Simulation summary

Y5P4S, (100) film, about 9 Å thick ({310} on the underlying cubic axes), with La for the outermost Y by HSE03 → theoretical band-gap energy 0.00 eV
Mg2Hf2Pt3 (space group R-3m), (10-11) surface, 11.7 Å film by hybrid DFT (HSE06) → theoretical band-gap energy 0.00 eV
Y2SnC (space group R-3m), (11-20) surface, 3.6 Å film by DFT (LDA) → theoretical band-gap energy 0.00 eV
TiMgN2 (11-20) surface (space group R-3m), 7.5 Å thick layer by hybrid DFT (HSE06) → theoretical band-gap energy 1.61 eV
CuAgMoTe4 (space group P222) by r2SCAN+rVV10 → theoretical band-gap energy 0.21 eV
Ni3Sc2Y (space group P4/mmm) by HSE12s → theoretical band-gap energy 0.00 eV
GaPdY (001) surface (space group Pnma), 7.5 Å thick layer by r2SCAN+SOC → theoretical band-gap energy 0.00 eV
Pt3AuZn2 (space group P4/mmm), (110) surface, 6.0 Å film by hybrid DFT (HSE06) → theoretical band-gap energy 0.00 eV
NiMnLa2O6 (010) surface (space group P2_1/c), 5.4 Å thick layer by HSEsol → theoretical band-gap energy 1.98 eV [observed: NiMnLa2O6 (P21/c): optical gap 1.42 eV (assuming direct allowed transitions, at an unstated temperature, from a Tauc plot of absorption, on a polycrystal)]
SnGa2MgN4 (space group Pmm2) by hybrid DFT (HSE06) → theoretical band-gap energy 1.76 eV
Ag4Au (101) surface (space group I4/mmm), 8.5 Å thick layer by MS-B86bl → theoretical band-gap energy 0.00 eV
HfSbTe (100) surface (space group Immm), 7.7 Å thick layer by DFT (r2SCAN) → theoretical band-gap energy 0.00 eV
PtIr2Ti3, thin (101)-oriented layer, thickness ≈ 11 Å, indexed as {301} in the underlying tetragonal cell, Ni substituted for the outermost Ir by hybrid DFT (HSE06) → theoretical band-gap energy 0.00 eV
CuAu2Y3Mg3 (10-10) surface (space group P-62m), 19.6 Å thick layer by hybrid DFT (HSE06) → theoretical band-gap energy 0.00 eV
Li4Cs4SeS3 (space group Cm) by AM05 → theoretical band-gap energy 2.22 eV
PtSc6S2 (space group P-62m) by DFT (LDA) → theoretical band-gap energy 0.00 eV
GaMgSrGe2 (space group I-4m2) by HSE12s → theoretical band-gap energy 0.00 eV
Ta4Mn (space group I4/m), (101) surface, 8.6 Å film by hybrid DFT (HSE06) → theoretical band-gap energy 0.00 eV
Cu2CaAs2 (100) surface (space group P4/nmm), 8.2 Å thick layer by HSEsol → theoretical band-gap energy 0.00 eV
B2 nickel monoaluminide (space group Pm-3m) by DFT (r2SCAN) → theoretical band-gap energy 0.00 eV [observed: band gap 0 eV (CsCl structure, metallic, no gap)]
Zn4CdTe5 (010) surface (space group Cm), 4.3 Å thick layer by hybrid DFT (HSE06) → theoretical band-gap energy 3.11 eV
Co3Ti2Y (110) surface (space group P4/mmm), 4.2 Å thick layer by DFT (r2SCAN) → theoretical band-gap energy 0.00 eV
Pb4Sr2O4BrCl3 (space group P1) by hybrid DFT (HSE06) → theoretical band-gap energy 3.37 eV
InAgPdRh (110) surface (space group F-43m), 6.7 Å thick layer by DFT (r2SCAN) → theoretical band-gap energy 0.00 eV